As measured, Mo2N (I41/amd) has a volume of 11.76 Å³/atom (diffraction). r2SCAN predicts that tetragonal Mo₂N has a volume per atom of 12 Å3/atom.

As measured, VBr3 (R-3) has a formation enthalpy of -433.5 kJ/mol (298 K). r²SCAN+U+rVV10 predicts that VBr₃ (#2) has a formation energy from the elements of -1.0 eV atom⁻¹.

r2SCAN gives the (100) surface plane of orthorhombic SrSnO₃ (#62) a surface energy per unit area of 1.4 J/m2.

r2SCAN gives verbeekite (PdSe₂) a magnetic moment per atom of 0.0 μ_B/atom.

the study of a defect (r²SCAN, against HSE06's band edges) gives a vanadium-on-B substitution in chalcopyrite CuBSe₂ (#122) a formation energy of the defect with the Fermi level at mid-gap, under growth conditions that favour it of 1.72 eV.

r2SCAN predicts that K₂GeTe₃ (#12) has a formation energy from the elements of -0.7 eV atom⁻¹.

vdW-DF3-opt2 gives SbTe (#164) a calculated bandgap of 0.0 eV.

G0W0@r²SCAN predicts that Au(NO₂)(NO₃)₄ (#14) (start: r²SCAN) has a minimum direct band gap E_g (G0W0 on r2SCAN) of 5.28 eV and a G₀W₀/r²SCAN gap difference E_g(direct) − E_g(fundamental) of 0.02 eV.

r2SCAN gives Ti₅C₄N (#166) a G-modulus of 206 GPa and an elastic modulus (E) of 492 GPa.

r²SCAN+U gives ZnMnGeO₄ (#62) a formation energy from the elements of -1.9 eV atom⁻¹.

HSE06 gives SnICl (#62) a calculated bandgap of 3.1 eV.

r²SCAN+rVV10 gives the (101) surface plane of Ag₂HgGeSeS₃ (#1) a surface energy per unit area of 0.4 J/m2.

r2SCAN predicts that HfZrW₄ (#216) has a magnetic moment per atom of 0.0 μ_B/atom.

r²SCAN+rVV10 gives LiSr2Hg (Amm2) a calculated bandgap of 0.0 eV.

r²SCAN+rVV10 predicts that Cd₃Te₂S (#43) has a G-modulus of 14 GPa and an elastic modulus (E) of 39 GPa.

r²SCAN (on a learned potential's structures, which DFT didn't relax again where its forces were small, with any size correction from that potential's own relaxations) gives ZnGeO₃ ilmenite a migration barrier E_m for 3D O diffusion by the vacancy mechanism of 2.04 eV.

r2SCAN gives FeNi₇ (#225) a formation energy from the elements of -0.1 eV atom⁻¹.

Experimentally, MnAl3 (phase not stated) has a formation enthalpy of -0.166 eV/atom (298 K). r2SCAN predicts that MnAl3 (P-1) has a formation energy from the elements of -0.1 eV atom⁻¹.

r2SCAN predicts that Gd₃GaO (#62) has a magnetic moment per atom of 4.6 μ_B/atom.

r2SCAN gives Mg₂Cu₃Ge (#194) a density ρ of 5.96 g/cm3, an energy relative to the most stable decomposition products of -36 meV per atom, a crystal binding energy relative to isolated atoms of 3.38 eV atom⁻¹ and a D(E_F) of 0.21 per eV per atom.

r²SCAN+rVV10 gives LiPdAg₃ (#15) a G-modulus of 32 GPa and an elastic modulus (E) of 87 GPa.

r²SCAN+U+rVV10 predicts that the (001) surface plane of orthorhombic CuGeO₃ has a VBM depth below vacuum of 7.6 eV.

r2SCAN predicts that Ba₂HfTiO₆ (#225) has a bulk modulus B of 176 GPa.

r2SCAN gives the (10-10) surface plane of Hf₂TiN (#194) (remark: on (10−10), with the saddle 0.91 eV below the gas) a DFT-r2SCAN reaction barrier for H₂O dissociation starting from the free molecule and clean surface of 0.00 eV.